First-principles data

Measurements on LiHg (Pm-3m) find a volume of 17.76 Å³/atom (diffraction). Calculations on CsCl-type LiHg with PBE+D3 yield a mean atomic volume of 17.8 A^3/atom.

Calculations on zinc-blende GaAs (+4.5% biaxial (001) strain at constant perpendicular cell length) with DFT-PBEsol yield a mean nearest-neighbour distance of 2.526 Å, a shortest bond length from As to its first coordination sphere of 2.526 Å and a maximum distance from As to its first-shell neighbors of 2.526 Å.

Experiment gives CeO2 (Fm-3m) a smallest direct gap of 3.27 eV (cubic fluorite, powder, UV-vis absorption). With DFT-r2SCAN, we obtain for ceria (CeO2) in Fm-3m a computed minimum direct band gap of 2.258 eV.

With WC, we obtain for half-Heusler TiCoSb (-1.2% biaxial strain parallel to (001)) a computed minimum direct band gap of 1.805 eV.

Calculations on SnGeSSe in R3m with RPBE yield a formation energy from the elements of -0.32 eV per atom.

Calculations on InAl2P2As in I-4m2 with DFT-PBEsol yield a harmonic average of the effective mass of holes over crystal directions of 0.240 mₑ, a G_H of 38.76 GPa, a VRH Young's modulus of 99.21 GPa, a second-order elastic constant C11 of 135.5 GPa and a second-order elastic constant C12 of 33.16 GPa.

Calculations on AgZn in Fd-3m (same cell size and shape as LiZn) with DFT (LDA) yield an electronic density of states near the Fermi level (within about 0.2 eV) of 0.220 states/eV per atom and a ⟨v_F⟩ of 14.88 10⁵ m/s.

Calculations on K2Te in Fm-3m (+2% biaxial (001) strain at constant perpendicular cell length) with PBE+D3 yield a strain-induced change in total energy of 2.749 meV/atom and a half-trace of the in-plane stress tensor (compression negative) of 0.537 GPa.